Computed values

We ran PBE0 on orthorhombic GaInAlPSb2 in No. 20 (remark: doubtful: it includes the strain energy of another functional's geometry) and found that its E_mix (ref. In2GaPSb2 and Al2GaPSb2, both I-4m2) is -2.763 meV per atom.
When a (100) slab of orthorhombic Ga2AlN3 in No. 44 (4.7 Å thick film) is calculated with DFT (PBEsol), the E_vac − E_CBM is 4.1 eV.
When a two-dimensional structure of orthorhombic ReMoS4 in No. 51 (1 ML) is calculated with PBE+D3(BJ), the work function φ is 4.5 eV.
We ran DFT (PBE) on a neutral vacancy on the oxygen sublattice in rokühnite (H4FeO2Cl2) (36-atom supercell) and found that its mean outward NN displacement Δr around the defect is -0.756 Å and its maximum host-atom displacement Δr_max is 0.828 Å.
We ran r2SCAN+D3(BJ) on a neutral Be interstitial in BeBr2 in Ibam (30-atom cell) and found that its maximum host-atom displacement Δr_max is 1.487 Å.
We ran DFT (PBEsol) on a (11-20) slab of rhombohedral RuCo in No. 166 (9.0 Å thick film) and found that its surface energy per unit area is 3.0 J/m^2.
When hexagonal Al2La2I in No. 194 is calculated with DFT (PBE), the DOS near EF (about ±0.4 eV) is 0.499 states/eV per atom.
When a (10-10) slab of trigonal Zn5MgO6 in No. 157 (14.6 Å thick film) is calculated with PBE+D3, the computed energy gap is 1.4 eV.
We ran DFT (PBE) on cubic ordered ZnTe0.25Se0.75 in No. 215 and found that its E_mix (ref. ZnSe and ZnTe, both F-43m) is 17.86 meV per atom.
When a (10-10) slab of hexagonal rhenium diboride in No. 194 (10.1 Å thick film) is calculated with r2SCAN+D3(BJ)-ATM, the DOS near EF (about ±0.2 eV) is 0.258 states/eV per atom.
When a two-dimensional structure of In6Te5S is calculated with RPBE (remark: doubtful), the E_vac − E_CBM is 3.6 eV.
When rhombohedral ZrLaBr2 in No. 160 is calculated with PBE+D3(BJ), the ΔHf is -1.1 eV atom⁻¹.
When GeS (Pnma) is measured, the band gap is 1.6 eV (nanostructure, 60 layers, absorption edge). We ran DFT-LDA on a two-dimensional structure of alpha-germanium(II) sulfide (4L) and found that its computed energy gap is 1.1 eV.
When a (100) film of MgZn (about 8 Å thick ({11-20} on the underlying hexagonal axes)) is calculated with DFT (PBE), the DOS near EF (about ±0.2 eV) is 0.403 states/eV per atom.
We ran DFT-LDA on a (001) slab of rutile vanadium(IV) oxide (4.1 Å thick film) and found that its surface energy per unit area is 1.9 J/m^2.
When a neutral oxygen interstitial in rhombohedral CuBa2O2Cl in No. 166 (24-atom cell, μi = μi(pure element)) is calculated with DFT (PBEsol), the defect formation energy is -0.8 eV.
When a two-dimensional structure of orthorhombic diantimony tritelluride (Sb2Te3) in No. 62 (1 ML) is calculated with PBE+D3(BJ), the E_vac − E_CBM is 4.0 eV.
We ran PBE0@PBE on monoclinic InAlGaP2As in No. 8 and found that its computed energy gap is 2.4 eV.
We ran SevenNet-0 (machine-learned potential) on tetragonal Hf2CN in No. 123 and found that its arithmetic mean of the Voigt and Reuss shear moduli is 129.8 GPa, its polycrystalline Young's modulus (Hill) is 333.0 GPa, its E_mix (ref. HfN and HfC, both Fm-3m) is -58.03 meV per atom, its ν (Hill average) is 0.283, its longitudinal acoustic velocity (polycrystalline average) is 5.712 km/s and its speed of sound (shear waves, polycrystal) is 3.143 km/s.
We ran DFT (PBEsol) on a (111) slab of L12 FePd3 (6.6 Å thick film) and found that its work function φ is 5.1 eV.
When rhombohedral Ge15P in No. 166 (dopants close together) is calculated with DFT (PBEsol) (remark: doubtful), the E_int of the pair (< 0 for attraction) is -0.050 eV.
We ran DFT (PBEsol) on a two-dimensional structure of Sn3H and found that its work function φ is 4.5 eV.
When a slab cut parallel to the (001) plane of Mo2WSi6 (~10 Å slab cut parallel to {100} of the tetragonal parent structure, with Nb occupying the outermost Mo sites) is calculated with DFT (PBEsol), the average nearest-neighbor distance is 2.586 Å, the distance between the outermost atomic planes is 8.044 Å and the substituent–host NN distance in the slab is 2.618 Å.
When the (010) surface of CoPtAl2 in Pmc21 (5.2 Å film) is calculated with DFT (PBEsol), the DOS near EF (about ±0.2 eV) is 0.651 states/eV per atom.